Simulation summary

## Sn₂GePb (space group P3m1, trigonal), (11-20) face, thickness t = 6.7 Å
DFT (LDA) results
remark: doubtful: it includes the strain energy of another functional's geometry
surface energy: 0.57 J/m2

## LiCrPBr (space group P3m1)
DFT (PBEsol) results
elastic constant C13: 28.89 GPa
elastic constant C33: 81.54 GPa
elastic constant C44: 24.38 GPa
Poisson's ratio (Hill average): 0.268
longitudinal speed of sound in a polycrystal: 4.805 km/s
transverse speed of sound in a polycrystal: 2.706 km/s

## wurtzite aluminium nitride, tin incorporated on the aluminum sublattice, substituted fraction x = 1/18
DFT (PBE) results
lattice constant a: 3.154 Å
lattice constant c: 5.094 Å
mean distance from the doped site to its 4 nearest neighbours: 2.173 Å
change in volume per atom: 3.223 %

## beta-gallium monosulfide, sheet, 1L
HSE06@PBE results
ionization energy: 6.82 eV
measured: GaS (P63/mmc): ionisation energy 6.5 eV (ultraviolet photoemission in ultrahigh vacuum)

## Ni₂Pd₃PtSi₃ (space group Amm2, orthorhombic), (010) face, thickness t = 21.1 Å
WC results
remark: doubtful: it includes the strain energy of another functional's geometry
surface energy: 2.26 J/m2

## Hf₄CN₃ (space group R-3m, rhombohedral)
rSCAN results
density of states within about 0.4 eV of the Fermi level: 0.253 states/eV per atom

## Zr₂Hf₂Se₅S₃, sheet
DFT (PBE) results
energy of mixing from HfZrSe4 and HfZrS4 as such sheets: 1.294 meV/atom

## Cd₈Se₅Te₃ (space group Cm, monoclinic)
DFT (PBEsol) results
lattice constant a: 29.80 Å
lattice constant b: 4.411 Å
lattice constant c: 7.635 Å

## Bi₃Sb₃Se₅S₄, sheet
LAK results
remark: doubtful
electron affinity: 4.75 eV

## hexagonal tungsten silicide (space group P6₂22, hexagonal), niobium incorporated on the tungsten sublattice, substituted fraction x = 1/9
PET-OMat-S (machine-learned potential) results
substitution energy: -0.88 eV

## Na4ZrCO6 (space group C2)
DFT (PBE) results
shortest distance between two atoms: 1.287 Å

## VTiGe₂ (space group Imm2, orthorhombic), (100) face, thickness t = 9.5 Å
DFT (PBE) results
work function: 3.98 eV

## Sn₃ZrSe₈ (space group P-3m1, trigonal), sheet, 1L
revTPSS results
mean electron mass: 0.33 m_e

## triiron tetraoxide (space group Fd-3m, cubic)
WC results
remark: not the ground state
density of states within about 0.4 eV of the Fermi level: 0.850 states/eV per atom
spin polarisation near the Fermi level: -91.62 %
largest spin moment on one atom: 3.269 μB
measured: ordered moment 3.7 μB (powder, for Fe, 298 K, B (octahedral) site, room temperature uncertain)

## Al₂CuIr (space group Cmme, orthorhombic), (110) face, thickness t = 10.8 Å
PBE+rVV10L results
remark: doubtful: it includes the strain energy of another functional's geometry
surface energy: 1.85 J/m2

## dipotassium trisulfide (space group Cmc2₁, orthorhombic), (100) face, thickness t = 14.3 Å
DFT (PBEsol) results
electron affinity: 3.40 eV